Computed values

rhombohedral AlGaO3(0001) surface in R-3, No. 148, thickness t = 4.5 Å
functional: LDA
electron affinity: 3.6 eV

triclinic Os4Al13 in P-1, No. 2, neutral Os on the Al site (site 5 of 7), Os-rich case, periodic cell with 34 atoms
functional: PET-OMAD-S (machine-learned potential)
formation energy: 0.7 eV

ZnSiO3 in C2/m, (100) surface, 11.8 Å film
functional: GGA-PBE
electron affinity: 4.8 eV

monoclinic Sn2MgGeO4 in Pm, No. 6, freestanding sheet, 2 monolayers
functional: PBEsol0
calculated direct gap Eg,dir: 3.228 eV

3C-SiC in F-43m, (110) surface, 6.2 Å film, hydrogen-capped
functional: r²SCAN
calculated band gap: 2.9 eV
measured: bulk SiC (β (cubic, 3C), F-43m): band gap = 2.3 eV

WMo in Pmmm
functional: SCAN
electronic density of states near the Fermi level (within about 0.4 eV): 0.481 states/eV per atom

hexagonal MoN (molybdenum mononitride) in P6_3/mmc, No. 194, substitutional P impurity at the N site, 1 out of 16
functional: GGA-PBE
remark: doubtful: it includes the strain energy of another functional's geometry
substitution energy E_sub: 1.7 eV

monoclinic Sb4SSe3Te2 in Cm, No. 8, freestanding sheet, 1 monolayer
functional: r2SCAN+D3(BJ)
remark: doubtful
average electron effective mass: 0.15 m₀

hexagonal Hf3AsPS3 in P-6, No. 174
functional: PET-OMAD-S (machine-learned potential)
volume per atom: 19 Å³/atom

K2NiF4-type barium orthoplumbate(001) surface, thickness t = 13.3 Å
functional: GGA-PBEsol
calculated direct gap Eg,dir: 1.747 eV

chalcopyrite CGSe(110) surface, thickness t = 5.9 Å
functional: HSE
VBM depth below vacuum: 6.0 eV

monoclinic Ga3InAs4 in Cm, No. 8, substitutional Sn impurity at the As site (site 1 of 8), 1 out of 24
functional: PBE+D3(BJ)
remark: doubtful: it includes the strain energy of another functional's geometry
substitution energy E_sub: 1.4 eV

monoclinic Zn6Be4Se3STe6 in Pm, No. 6
functional: PET-MAD-S 1.6 (machine-learned potential)
remark: doubtful: the cell and its end members may not have kept one structure
mixing enthalpy with respect to Cm Be2Zn3Se2Te3 and Cm Be2Zn3S2Te3: 5.315 meV/atom

vacancy-ordered double perovskite Cs2SnBr6 in Fm-3m
functional: r²SCAN
volume per atom: 37 Å³/atom

rhombohedral NiClI in R3m, No. 160
functional: rev-vdW-DF2
largest atomic spin magnetic moment: 1.284 μ_B

alpha-quartz silicon(IV) oxide(0001) surface, thickness t = 5.4 Å
functional: non-SCC DFTB (tight binding)
surface energy: 1.6 J m-2
measured: SiO2 (quartz, P3121): mean surface energy = 0.78 J/m² (powder)

monoclinic Bi4Sb4Te3Se3 in Cm, No. 8
functional: GGA-PBE
volume per atom: 33 Å³/atom

monoclinic ZnMg4O5 in C2/m, No. 12, substitutional Li impurity at the Mg site (site 2 of 2), 12.5% Li doping
functional: PBE+D3
calculated maximum gap around the Fermi energy: 3.910 eV
calculated energy gap between occupied and unoccupied states: 0.000 eV

tetragonal Al6WTi in P4/mmm, No. 123
functional: revPBE
electronic density of states near the Fermi level (within about 0.4 eV): 0.353 states/eV per atom

tetragonal SnSrP in P4/nmm, No. 129, neutral Sr monovacancy, 24 atoms per supercell, pure elements as reference
functional: GGA-PBE
remark: doubtful: it includes the strain energy of another functional's geometry
formation energy: 4.0 eV

cubic AlNiCuAg in F-43m, No. 216, neutral Cu monovacancy, periodic cell with 32 atoms
functional: rSCAN
electronic density of states near the Fermi level (within about 0.4 eV): 0.415 states/eV per atom

tetragonal InSc4N5 in I4/m, No. 87, neutral Sc monovacancy, periodic cell with 30 atoms
functional: GGA-PBEsol
mean radial shift ⟨Δr⟩ of the defect's first neighbours (negative if inward): 0.157 Å
maximum displacement of a host atom from its unrelaxed position: 0.163 Å

α-Ti in P63/mmc
functional: GGA-PBEsol
a-axis lattice constant: 2.901 Å
c: 4.590 Å
measured: a = 2.95, c = 4.684 Å (α, hP2, 298 K)

cubic SrBa3Cl8 in Pm-3m, No. 221
functional: LDA
volume per atom: 29 Å³/atom

TiSnS2Se2 in C2/m
functional: LDA
formation energy per atom: -0.8 eV atom⁻¹

tetragonal MgSb2O6 (magnesium antimonate) in P4_2/mnm, No. 136, (100) surface plane, thickness t = 9.4 Å
functional: GGA-PBEsol
surface energy: 1.3 J m-2

L10 iron platinum(101) surface, thickness t = 17.5 Å
functional: GGA-PBEsol
E_vac − EF: 5.2 eV

BaS2 in C2/c
functional: GLLB-SC
calculated band gap: 3.0 eV
measured: BaS2 (C2/c): optical gap = 2.7 eV (give or take 0.1, taken as an indirect gap, at room temperature, from a Tauc plot of transmittance, on a polycrystalline film)

tetragonal Al2CuAg(110) surface in P4mm, No. 99, thickness t = 4.0 Å
functional: GGA-PBEsol
E_vac − EF: 4.4 eV

Ga5BAs6 in P3m1, Mg substituting for B, 1 in 4
functional: GGA-PBEsol
a-axis lattice constant: 3.971 Å
c: 19.28 Å
mean dopant–nearest-neighbour distance: 2.537 Å
relative change in mean atomic volume: 2.148 %

tetragonal Zn2Sc(001) surface in I4_1/amd, No. 141, thickness t = 11.8 Å
functional: PET-OMat-S (machine-learned potential)
surface energy: 0.9 J m-2

delafossite RhCuO2 in R-3m, No. 166
functional: PW91
formation energy per atom: -0.7 eV atom⁻¹